{"formula": "orthorhombic NbMoN2", "sg": "Pnnm", "xc": "PBE", "mean atomic volume [Å³/atom]": 10.5}
{"formula": "rhombohedral InTe (indium(II) telluride)", "sg": "R3m", "case": "lattice parameters set to InSe values", "xc": "CHGNet 0.3.0+D3(BJ) (machine-learned potential)", "remark": "without LO-TO splitting", "highest optical phonon frequency at Γ [cm^-1]": 210}
{"formula": "hexagonal Zr3Al3C5", "sg": "P63/mmc", "xc": "r2SCAN", "lattice constant a [angstrom]": 3.348, "cell parameter along the c axis [angstrom]": 27.62, "density [g/cc]": 5.135, "average distance from each atom to its closest neighbor [angstrom]": 2.143, "expt.": "a = 3.347, c = 27.642 Å (powder, X-ray diffraction), density = 5.02 g/cm³ (ceramic)"}
{"formula": "zinc-blende Si0.5Ge0.5", "xc": "PBEsol", "mean atomic volume [Å³/atom]": 21.4}
{"formula": "InLiO", "sg": "P4/mmm", "xc": "SevenNet-l3i5 (machine-learned potential)", "E_form [eV atom⁻¹]": -1.13}
{"formula": "monoclinic PbSnBr2I2", "sg": "Pm", "case": "(001)-plane biaxial strain: +2.4%, cell clamped out of plane", "xc": "rev-vdW-DF2", "remark": "doubtful", "hole conductivity effective mass (directional harmonic mean) [m_0]": 2.027}
{"formula": "monoclinic Li2TaNbO6", "sg": "C2/m", "xc": "LDA", "mean atomic volume [Å³/atom]": 11.4}
{"formula": "rock-salt lead monotelluride", "sg": "Fm-3m", "xc": "GW (G0W0 from PBE)", "computed band-gap energy [eV]": 1.16, "expt.": "band gap = 0.31 eV (rock salt, 300 K)"}
{"formula": "InAs (indium monoarsenide)", "case": "ε_biax = +1.2% in the (111) plane", "xc": "GFN1-xTB (tight binding)", "mean atomic volume [Å³/atom]": 28.5, "expt.": "unstrained InAs (F-43m): volume = 27.79 Å³/atom (diffraction)"}
{"formula": "trigonal Ge5Si", "sg": "P3m1", "case": "at 0.5 gigapascals", "xc": "GFN1-xTB (tight binding)", "mean atomic volume [Å³/atom]": 23.8}
{"formula": "cubic TiPtAl2", "sg": "Fm-3m", "case": "+1% axial strain along [110] at fixed cross-section", "xc": "AM05", "density of states within about 0.2 eV of the Fermi energy [states/eV per atom]": 0.858, "average band velocity magnitude at E_F [10⁵ m/s]": 2.468, "spin polarization near E_F [%]": 45.44, "largest atomic spin magnetic moment [μ_B]": 1.270}
{"formula": "orthorhombic Ba2CaTi3O9", "sg": "Cmm2", "xc": "MACE-MPA-0 (machine-learned potential)", "bulk modulus [GPa]": 80}
{"formula": "rhombohedral ordered AlTe0.5Se0.5", "sg": "R3m", "xc": "PBE+D3(BJ)", "lowest zone-centre optic mode frequency (negative when imaginary) [cm^-1]": 54.30}
{"formula": "monoclinic ZnCdSn2O6", "sg": "Cm", "case": "uniaxial strain ε = -1.5% along [001]", "xc": "SevenNet-l3i5 (machine-learned potential)", "strain-induced change in total energy [meV atom⁻¹]": 0.312, "uniaxial stress σ (positive in tension) [GPa]": -0.510}
{"formula": "berthierite (FeSb2S4)", "sg": "Pnma", "xc": "r2SCAN", "remark": "doubtful", "lattice constant a [angstrom]": 11.31, "cell length b [angstrom]": 3.644, "cell parameter along the c axis [angstrom]": 13.87, "density [g/cc]": 4.966, "average distance from each atom to its closest neighbor [angstrom]": 2.364, "minimum distance from S to its nearest neighbors [angstrom]": 2.249, "expt.": "a = 11.423, b = 3.765, c = 14.174 Å (diffraction, on the paper's own axes), density = 4.64 g/cm³ (berthierite)"}
{"formula": "Sn2GeC", "sg": "I212121", "xc": "PBEsol", "maximum first-shell Sn–neighbour separation r_max [angstrom]": 2.760}